Computed values

carbon diselenide (No. 136) / DD-PBE0+SOC / theoretical energy band gap 3.60 eV
Pb3Zn2S3Se2 (No. 44) / HSE06 / theoretical minimum vertical band gap 0.969 eV
Ta3Nb5N8 (P-6m2), P-6m2 order with 19% unlike pairs / LDA / mean density of states in a window of roughly ±0.4 eV centred on EF 0.137 states/eV per atom
Co5Te8 (C2/m) / PET-OMat-S (machine-learned potential) / mean atomic volume 21.2 Å^3/atom
MnCsF6 (No. 166) / MS2 (remark: doubtful: the average over energy may be far from the value at the Fermi level itself, and can even change the other way) / mean density of states in a window of roughly ±0.2 eV centred on EF 0.619 states/eV per atom
RhYH6 (No. 166) / PET-OMat-S (machine-learned potential) / ΔEf -0.40 eV/atom
LuSc3C3 (Cc) / HSE06 / theoretical minimum vertical band gap 1.032 eV / harmonic average of the effective mass of holes over crystal directions 0.200 m0
Pt7V5 (No. 12) / PET-OMat-S (machine-learned potential) / ΔEf -0.54 eV/atom
Hg4S2SeTe (No. 115) / HSEsol / theoretical energy band gap 0.00 eV
Ga4Nb3Ti (No. 25) / r²SCAN / longest Nb bond length in the first coordination shell 3.185 Å
AlTiO3 (No. 62), +3% biaxial strain in the (001) plane / r²SCAN / net magnetization 0.20 μB per atom
AlZn2Ni (No. 194) / PBEsol / ΔEf -0.27 eV/atom
Pt2TeSe6 (No. 162) / PBEsol (remark: doubtful: differences from other cells or methods may come from unequal k-meshes, smearings or other settings; without LO-TO splitting) / ω_max(Γ) 199 cm⁻¹
ZrHf2SiO8 (No. 111) / r²SCAN / mean atomic volume 10.4 Å^3/atom
scheelite SrWO4 (I41/a), +3% uniaxial strain along [110] / LDA / theoretical energy band gap 4.41 eV
CsGeBiCl6 (No. 149) / PET-OMAD-S (machine-learned potential) / mean atomic volume 35.5 Å^3/atom
LuFeNSe (P4/mmm) / r²SCAN (remark: not the ground state) / ΔEf -0.71 eV/atom
NiPtAl2 (P4/mmm), on the lattice of RhPtAl2 / PBEsol / reflectance (589 nm) 54.32 % / n(589 nm) 2.141 / imaginary refractive index (589 nm) 2.980 / n(193 nm) 1.786 / imaginary refractive index (193 nm) 1.981
orthorhombic plumbous oxide, +0.8% uniaxial strain along [001] / r2SCAN+D3(BJ) / mean atomic volume 19.4 Å^3/atom [measured: unstrained PbO (Pbcm): volume = 19.08 Å³/atom (diffraction)]
IrNbSi (No. 216) / HSE06 / theoretical energy band gap 1.15 eV
Fe5Ni6Al (Immm) / HSE06 / net magnetization 1.57 μB per atom
RbAsCl4 (No. 5) / PBEsol / lowest Γ-point phonon frequency excluding acoustic modes (imaginary reported as negative) 43.46 cm⁻¹
Pb2Si3C2Ge3 (No. 160) / PET-MAD-S 1.6 (machine-learned potential) / mean atomic volume 19.9 Å^3/atom
Al4Ni2CoIr (No. 38) / PBEsol / ΔEf -0.72 eV/atom